- scandium bismuth aluminum oxide Sc2BiAlO6 in P-6m2, no. 187, P = 16 GPa: LDA average volume per atom 11.5 Å^3/atom
- InAlAsSb in Pmm2, no. 25: PBEsol average volume per atom 22.6 Å^3/atom
- rhombohedral LaGaO3 in R-3c, no. 167, (0001)-plane biaxial strain: +1.5%: MACE-MPA-0 (machine-learned potential) average volume per atom 12.4 Å^3/atom; vs lab value: unstrained LaGaO3 (R-3c): volume 11.91 Å³/atom (diffraction)
- sodium lithium hydride NaLi2H3 in P-3m1, no. 164: MACE-MPA-0 (machine-learned potential) average volume per atom 10.0 Å^3/atom